| compound | symmetry | case | experiment | functional | remark | result |
|---|---|---|---|---|---|---|
| monoclinic Mo3S2SeTe3 | Cm | under 6 GPa pressure | - | rVV10 | - | computed band gap 0.40 eV |
| MgAs2O6 | P-31m | -1.6% uniaxial strain along [11-20] | - | DD-r²SCANH | - | computed smallest direct gap 7.421 eV |
| Li3SbS3Te | R3m | - | - | PBEsol | - | bulk modulus 8 GPa |
| trigonal tribarium diphosphide | P-3m1 | - | - | PBEsol | - | elastic constant C44 21.12 GPa; Poisson's ratio (Hill average) 0.307; longitudinal speed of sound in a polycrystal 3.548 km/s; transverse speed of sound in a polycrystal 1.873 km/s; elastic Debye temperature 192.5 K |
| tetragonal Mo3In | P4/mmm | - | - | PBEsol | - | elastic constant C13 149.6 GPa; elastic constant C33 219.7 GPa; elastic constant C44 104.6 GPa; Drude plasma energy (mean over directions) 3.629 eV; Drude plasma energy (in the basal plane) 3.959 eV; Drude plasma energy (along c) 2.858 eV |
| HfPtSi | F-43m | +2% uniaxial strain along [001] | unstrained HfPtSi (Pnma): volume = 15.91 Å³/atom (diffraction) | PBEsol | - | volume 18.5 Å³/atom |
| orthorhombic Sc2AgCu | Cmcm | - | - | PET-OMat-S (machine-learned potential) | without LO-TO splitting | top optical phonon 227 cm-1 |
| tetragonal CaNiSn | P4/nmm | - | - | LDA | - | density of states within about 0.2 eV of the Fermi level 0.711 states/eV per atom |
| cubic gallium orthoniobate | F-43m | constrained to the AlNbO4 lattice | - | r2SCAN | - | computed band gap 5.71 eV |
| monoclinic Ag5BiF8 | C2/m | constrained to the Ag5InF8 lattice | - | PET-MAD-S 1.6 (machine-learned potential) | without LO-TO splitting | top optical phonon 422 cm-1 |
| tetragonal Sr2ScO3Cl | P4/nmm | uniaxial ε_[110] = +3%, ε_⊥ = 0 | - | r2SCAN | - | mean distance to the nearest neighbour 2.297 Å; shortest distance from Cl to its first shell of neighbours 2.968 Å; longest distance from Cl to its first shell of neighbours 3.677 Å |
| monoclinic Zr2V2CN | P2/m | - | - | r²SCAN+D3(BJ) | - | density of states within about 0.2 eV of the Fermi level 0.559 states/eV per atom; shear modulus (Hill average) 99.63 GPa; Young's modulus (Hill average) 253.5 GPa; Poisson's ratio (Hill average) 0.272; longitudinal speed of sound in a polycrystal 7.052 km/s; transverse speed of sound in a polycrystal 3.944 km/s |